Compound	Symmetry	System	Theory	Remark	Result	experiment
wurtzite CdO	P63mc	-	r²SCAN	without LO-TO splitting	highest optical phonon frequency at Γ 439 cm^-1	CdO (rocksalt, Fm-3m): highest zone-centre phonon 262 cm⁻¹ (infrared measurements)
TiB3N4	Pm	-	HSE06	-	theoretical E_g 0.00 eV	-
W3VSi2C6	P3m1	at 10 GPa	PBEsol+DMFT	-	maximum PM-phase persistent d-shell moment 0.168 Bohr magnetons; largest instantaneous d-shell moment m_inst 1.698 Bohr magnetons; ratio of the quasiparticle effective mass to the band mass 1.054	-
rhombohedral CdInAsS	R3m, rhombohedral	-	r²SCAN	-	mean atomic volume 27.1 Å^3/atom	-
ScIrCu6	Fm-3m	-	PBEsol	without LO-TO splitting	highest optical phonon frequency at Γ 276 cm^-1	-
tetragonal BaAg₂S₂ (barium silver sulfide)	I4/mmm, tetragonal	-	LDA	-	mean atomic volume 21.0 Å^3/atom	BaAg2S2 (P-3m1): volume 23.97 Å³/atom (diffraction)
Ca2CuZnO4	P4/mmm	-	vdW-DF-cx	doubtful: it includes the strain energy of another functional's geometry	heat of formation -2.02 eV per atom	-
orthorhombic ZnAsP	I2₁2₁2₁, orthorhombic	-	AM05	-	CBM effective mass 0.21 m_0	-
BaPt4Cd	F-43m	+2% biaxial strain in the (001) plane, other dimensions held	HSE06	-	theoretical E_g 0.00 eV	-
rhombohedral indium monoselenide	-	+1.12% [11̄00]/[112̄0] shear strain	vdW-DF2	-	frequency of the lowest Γ-point optical mode (negative values denote imaginary frequencies) 35.96 cm^-1	-
orthorhombic Mg₅SSe₄	Immm, orthorhombic	-	PBEsol	-	mean atomic volume 19.6 Å^3/atom	-
AcCuSO6	P312	-	PBEsol	-	heat of formation -1.60 eV per atom	-
trigonal Ta₇WN₈ (tantalum tungsten nitride)	P3̄m1, trigonal	-	r²SCAN	-	density 15.24 g cm⁻³; mean nearest-neighbour (NN) spacing 2.221 Å; lattice constant a 5.783 Å; c-axis length 5.879 Å; mean bond length at the W site for 6-fold coordination 2.217 Å; mean bond length at the Ta site for 6-fold coordination 2.225 Å	-
L21-TiNi₂Al	-	-	PBEsol	-	density of states within about 0.2 eV of the Fermi energy 0.856 states/eV per atom; mean magnitude of the group velocity on the Fermi surface 3.063 10⁵ m/s	-
orthorhombic HgCd₂Te₃ (mercury cadmium telluride)	Pmn2₁, orthorhombic	-	r²SCAN	without LO-TO splitting	highest optical phonon frequency at Γ 150 cm^-1	-
AlIn3NP3	Cm	+1.2% shear strain between [100] and [010]	optB86b-vdW	-	theoretical E_g 0.00 eV	-